| Formula | Space group | System | Method | Remark | Result | experimental value |
|---|---|---|---|---|---|---|
| AlMn3Nb2(20-23) | P63/mmc, hexagonal | - | DFT-r2SCAN | - | surface formation energy 2.41 J m-2 | - |
| La3Te | Pnma, orthorhombic | - | DFT-r2SCAN | - | shear modulus 15 GPa; E 39 GPa | - |
| VMo2O6 | P42/mnm | - | time-dependent LDA | - | main EELS peak energy (TDDFT) 27.3 eV | - |
| BCu2InS4(112) | I-4, tetragonal | - | DFT-r2SCAN | may be polar | surface formation energy 0.59 J m-2 | - |
| C2MgO6Pb | R-3, rhombohedral | - | r2SCAN+rVV10 | - | volume per atom 11.4 Å³/atom | - |
| CuTi2 | I4/mmm, tetragonal | - | DFT-r2SCAN | - | line resistivity at 8 nm linewidth and 300 K (square cross-section, r2SCAN) 44.5 μΩ-cm | - |
| stannite copper magnesium tin selenide | - | - | DFT-HSE06 | - | calculated band gap 0.95 eV | - |
| Rh4Ru(01-18) | R-3m, rhombohedral | - | DFT-r2SCAN | - | surface formation energy 2.51 J m-2 | - |
| Fe7Ni2 | Fmmm, orthorhombic | - | DFT-r2SCAN | - | formation enthalpy -0.04 eV atom⁻¹ | - |
| C2TeTm2 | C2/m, monoclinic | temperature: 300 | r2SCAN+rVV10 | without scattering by electrons; metallic, and in good metals electrons carry most of the heat; the lattice part leaves out scattering by electrons, so may be too high | largest eigenvalue of κ_lat (r2SCAN, phonon BTE, T = 300 K) 8.28 W/m·K; direction-averaged phonon thermal conductivity of the isotopically pure crystal at 300 K from the Boltzmann transport equation with r2SCAN 7.75 W/m·K; κL along a at 300 K (BTE, r2SCAN) 7.00 W/m·K; lattice thermal conductivity along the b axis at 300 K (BTE, r2SCAN) 8.28 W/m·K; lattice thermal conductivity along the c axis at 300 K (BTE, r2SCAN) 7.44 W/m·K | - |
| cristobalite-type BPO4 | I-4 | - | DFT-r2SCAN | - | volume per atom 10.5 Å³/atom | volume = 10.38 Å³/atom (diffraction) |
| Fe8MnO16Zn3 | P-4m2, tetragonal | - | r2SCAN+U | - | bulk elastic modulus 181 GPa | - |